Simulation summary

Crystal; Symmetry; Case; Theory; Remark; Result; measured
LuNi2B2C; I4/mmm; -; DFT-PBEsol; -; "lattice constant a 3.431 Å; lattice constant c 10.47 Å; density 8.783 g/cm³; mean distance to the nearest neighbour 1.834 Å; shortest distance between two atoms 1.490 Å"; a = 3.464, c = 10.631 Å (diffraction)
(11-20) Zr2CN surface; No. 166; 8.2 Å film; DFT-r2SCAN; -; "mean distance to the nearest neighbour 2.213 Å; distance between the film's outermost nuclei 6.511 Å; shortest distance between two atoms 2.170 Å"; -
TaNbC; C2/m; neutral C vacancy, under +1.5% of biaxial strain in the (11-20) plane, 24-atom cell, from the pure elements; DFT-PBE; -; defect formation energy 3.09 eV; -
CoMn; No. 221; -; DFT-PBEsol; -; "density of states within about 0.4 eV of the Fermi level 0.880 states/eV per atom; spin polarisation near the Fermi level 73.62 %; largest spin moment on one atom 2.739 μB"; -
(010) Al3Ni surface; No. 62; 7.3 Å film; DFT-PBEsol; -; surface energy 1.74 J/m2; -
(100) CuNi surface; No. 12; 4.0 Å film; vdW-DF-C09; -; net moment 0.18 μB/atom; -
Mo2W2NbC5; No. 156; neutral V_C defect (next to 6 Mo), 40-atom cell, from the pure elements; PET-MAD-S 1.6 (machine-learned potential); -; defect formation energy 1.81 eV; -
body-centered cubic Na; -; -; DFT-PBE; -; volume 36.5 Å³/atom; volume = 37.71 Å³/atom (5 K, diffraction)
Si2CGe; No. 156; -; optB88-vdW; -; density of states within about 0.4 eV of the Fermi level 0.172 states/eV per atom; -
BaPtSb; P-6m2; -; DFT-PBEsol; doubtful; density of states within about 0.4 eV of the Fermi level 0.553 states/eV per atom; -
rock-salt MgS; -; -; PET-OMAD-S+D3(BJ) (machine-learned potential); -; volume 16.7 Å³/atom; volume = 17.61 Å³/atom (diffraction)
In2O3; Pbcn; (010) surface, 5.5 Å film; PBE0@PBE; -; calculated band gap 2.71 eV; bulk In2O3 (Ia-3): band gap = 2.61 eV
In; -; (111) film, about 9 Å thick; revPBE; -; work function 3.78 eV; -
(010) ordered Mg0.25Zn0.75O surface; No. 38; 3.9 Å film; DFT-PBEsol; -; surface energy 2.86 J/m2; -
Nb2Ti2CN3; No. 47; vanadium substituting for Ti (next to 6 N), 1 in 8; DFT-PBEsol; -; "density of states within about 0.4 eV of the Fermi level 0.442 states/eV per atom; spin polarisation near the Fermi level 5.35 %; net spin moment of the cell 1.189 μB; largest spin moment on one atom 1.040 μB"; -
MgSiO3; R3c; -; rigid-ion Morse (force field); -; "shear modulus (Hill average) 93.34 GPa; Young's modulus (Hill average) 243.6 GPa; elastic constant C11 423.3 GPa; elastic constant C12 174.7 GPa; elastic constant C13 97.70 GPa; elastic constant C33 324.2 GPa"; "MgSiO3 (perovskite, Pnma): shear modulus = 184 GPa (isotropic aggregate value); MgSiO3 (phase not stated): Young's modulus = 90 GPa (ceramic)"